| formula | space group | case | method | remark | result | experiment |
|---|---|---|---|---|---|---|
| hexagonal La<sub>2</sub>O<sub>3</sub> | P-3m1 | -2.4% biaxial strain in the (0001) plane, other dimensions held | PET-OMat-S+D3(BJ) (machine-learned potential) | - | energy difference ΔE with respect to the unstrained lattice 20.59 meV atom⁻¹; average of the two in-plane principal stresses (tension taken as positive) -8.968 GPa | - |
| orthorhombic zinc platinum silicide Zn<sub>3</sub>Pt<sub>3</sub>Si<sub>2</sub> | Pmmm | at 8 GPa | MACE-MPA-0 (machine-learned potential) | - | mean atomic volume 14 Å^3/atom | - |
| monoclinic SnGe<sub>3</sub>O<sub>8</sub> | C2/m | +0.5% uniaxial strain along [001] | HSE06@PBE | doubtful: the cell may not be fully relaxed | calculated smallest valence-to-conduction band gap at the same k-point 3.395 eV | - |
| hexagonal ReB2 | P63/mmc | at 4 GPa | DFT-r2SCAN | - | cell parameter a 2.895 Å; unit-cell parameter c 7.452 Å; crystallographic density D<sub>x</sub> 12.76 g/cm³; mean nearest-neighbor separation 1.951 Å; shortest Re–neighbor distance in the first coordination shell 2.220 Å; maximum distance from Re to its first-shell neighbors 2.250 Å | ReB2 (hexagonal, P63/mmc) at ambient pressure: a = 2.9, c = 7.478 Å (powder), density 12.68 g/cm³ (theoretical density from lattice) |
| CsCl-type TiRu | - | - | DFT-PBE | - | mean atomic volume 15 Å^3/atom | volume 14.47 Å³/atom (diffraction) |
| W3Ge2Si4 | Fmm2 | +0.8% biaxial strain in the (010) plane | DFT-r2SCAN | - | mean atomic volume 14 Å^3/atom | - |
| trigonal Ge<sub>3</sub>Si<sub>5</sub>C<sub>4</sub> | P3m1 | at 1.5 GPa | rSCAN | - | density of states within about 0.4 eV of the Fermi energy 0.202 states/eV per atom | - |
| cubic sodium calcium lanthanum selenide Na<sub>3</sub>CaLaSe<sub>4</sub> | P-43m | - | SevenNet-l3i5 (machine-learned potential) | - | bulk modulus B<sub>0</sub> 37 GPa | - |
| tetragonal intermetallic Cu<sub>2</sub>Co<sub>5</sub>Ni | P4/mmm | - | EAM (force field) | without LO-TO splitting | top zone-centre optical mode 311 1/cm | - |
| trigonal CaFe<sub>2</sub>PAs | P3m1 | at 4 GPa | DFT (LDA) | - | mean atomic volume 15 Å^3/atom | - |
| orthorhombic magnesium zirconium oxide MgZrO<sub>3</sub> | Pnma | - | MACE-MPA-0 (machine-learned potential) | - | mean atomic volume 12 Å^3/atom | - |
| orthorhombic barium oxide BaO<sub>2</sub> | Pnma | at 4.5 GPa | HSE06@PBE | - | calculated energy band gap 5.4 eV | - |